Simulation summary

trigonal Al3 Ir1 Ni1 Rh1 Zr3 in P3, #143
functional: LDA
density of states N(E) averaged over approximately EF ± 0.4 eV: 0.540 states/eV per atom

orthorhombic Ir1 Nb1 in Pmma, #51, Zr_Nb defect (site 1 of 2), 1 out of 12
functional: r2SCAN+SOC
density of states N(E) averaged over approximately EF ± 0.4 eV: 0.857 states/eV per atom

tetragonal Al5 Fe1 in I4/mcm, #140, Hg_Al defect (2-fold site), 1 out of 40
functional: r2SCAN
density of states N(E) averaged over approximately EF ± 0.4 eV: 0.559 states/eV per atom

cubic Cu6 O8 Zn1 in Fm3̄m, #225, Mn_Zn defect, 1 out of 4
functional: HSE06
remark: doubtful
total magnetization of the cell: 13 Bohr magnetons

monoclinic As3 Mg2 P1 Si2 in C2, #5, S_P defect, 1 out of 4
functional: PBEsol
substitutional energy: 0.19 eV

Cs3AuO in P63/mmc
functional: HSE06
cell volume per atom: 40.6 Å³/atom
measured: volume = 37.49 Å³/atom (diffraction)

orthorhombic Co1 Sn1 Ti1 in Pnma, #62
functional: HSE06
remark: doubtful: it includes the strain energy of another functional's geometry
heat of formation: -0.18 eV/atom

Pb2SnSe3 in P2/m, S substituting for Se (site 3 of 4), 1 in 12
functional: MACE-MPA-0 (machine-learned potential)
substitutional energy: 0.07 eV